r²SCAN gives Ta$_3$Sm$_2$NdO$_{12}$ in P2/c an ion-clamped dielectric constant of 4.33, a min ω$_{opt}$(Γ) of 59 cm^-1 and a top of the phonon spectrum at Γ with the LO–TO correction applied of 823 cm^-1.

HSE gives LuHfTaO6 in P212121 an ion-clamped dielectric constant of 4.23, a min ω$_{opt}$(Γ) of 51 cm^-1 and a top of the phonon spectrum at Γ with the LO–TO correction applied of 864 cm^-1.

In the lab, TaLaO4 (monoclinic P21/c) shows an electronic permittivity of 4.63 (ceramic, 300 K, infrared reflectivity fit). r²SCAN gives TaLaO$_4$ in C2/c an ion-clamped dielectric constant of 4.32, a min ω$_{opt}$(Γ) of 100 cm^-1 and a top of the phonon spectrum at Γ with the LO–TO correction applied of 814 cm^-1.

HSE predicts that ZrMgO$_3$ in R3c has an ion-clamped dielectric constant of 3.81, a min ω$_{opt}$(Γ) of 198 cm^-1 and a top of the phonon spectrum at Γ with the LO–TO correction applied of 764 cm^-1.

r²SCAN predicts that TaLaSr$_2$O$_6$ in Pc has an ion-clamped dielectric constant of 4.03, a min ω$_{opt}$(Γ) of 63 cm^-1 and a top of the phonon spectrum at Γ with the LO–TO correction applied of 742 cm^-1.

r²SCAN gives WSnO$_4$ in C2/c an ion-clamped dielectric constant of 4.97, a min ω$_{opt}$(Γ) of -66 cm^-1 and a top of the phonon spectrum at Γ with the LO–TO correction applied of 949 cm^-1.

HSE predicts that double perovskite MnCoY$_2$O$_6$ has an ion-clamped dielectric constant of 5.28, a min ω$_{opt}$(Γ) of 104 cm^-1 and a top of the phonon spectrum at Γ with the LO–TO correction applied of 696 cm^-1.

r²SCAN predicts that LaScB$_2$O$_6$ in P2$_1$/m has an ion-clamped dielectric constant of 3.77, a min ω$_{opt}$(Γ) of -54 cm^-1 and a top of the phonon spectrum at Γ with the LO–TO correction applied of 1474 cm^-1.

HSE predicts that Ti$_3$Mg$_4$O$_{10}$ in C2 has an ion-clamped dielectric constant of 3.74, a min ω$_{opt}$(Γ) of 114 cm^-1 and a top of the phonon spectrum at Γ with the LO–TO correction applied of 805 cm^-1.

r²SCAN predicts that SnAl$_6$Pb$_2$Si$_6$O$_{24}$ in P$\bar{3}$ has an ion-clamped dielectric constant of 2.92, a min ω$_{opt}$(Γ) of 46 cm^-1 and a top of the phonon spectrum at Γ with the LO–TO correction applied of 1267 cm^-1.

HSE06, on the structure from r²SCAN gives Gd2Hf2O7 in Fd-3m an ion-clamped dielectric constant of 4.06.

r²SCAN+U predicts that Ti$_{11}$NiO$_{24}$ in Immm has an ion-clamped dielectric constant of 7.52, a min ω$_{opt}$(Γ) of 42 cm^-1 and a top of the phonon spectrum at Γ with the LO–TO correction applied of 817 cm^-1.

r²SCAN predicts that BePb$_2$Si$_2$O$_7$ in P$\bar{4}$2$_1$m has an ion-clamped dielectric constant of 3.83, a min ω$_{opt}$(Γ) of 39 cm^-1 and a top of the phonon spectrum at Γ with the LO–TO correction applied of 1055 cm^-1.

r²SCAN gives ZrGa$_2$O$_5$ in Cmcm an ion-clamped dielectric constant of 3.90, a min ω$_{opt}$(Γ) of 30 cm^-1 and a top of the phonon spectrum at Γ with the LO–TO correction applied of 828 cm^-1.

HSE predicts that Al$_2$ScLuO$_6$ in P2$_1$/m has an ion-clamped dielectric constant of 3.77, a min ω$_{opt}$(Γ) of 128 cm^-1 and a top of the phonon spectrum at Γ with the LO–TO correction applied of 805 cm^-1.

HSE06, on the structure from r²SCAN gives Ir$_2$Ba$_3$O$_9$ in P$\bar{3}$m1 an ion-clamped dielectric constant of 5.41.